First-principles data

## tetragonal calcium titanium copper germanide CaTiCu2Ge (I-4m2, no. 119)
HSE06 results
average volume per atom: 17.9 A^3/atom

## trigonal Ca2NH (P-3m1, no. 164)
PBEsol results
average volume per atom: 15.7 A^3/atom
measured: Ca2NH (Fd-3m): volume 16.28 Å³/atom (293 K, diffraction)

## orthorhombic Hg4CdSe2Te3 (Imm2, no. 44), under biaxial strain of +1% in the (010) plane
Stillinger-Weber (force field) results
average volume per atom: 31.7 A^3/atom

## TaW2NbP4 (P-6m2)
PET-OMat-S (machine-learned potential) results
average volume per atom: 15.3 A^3/atom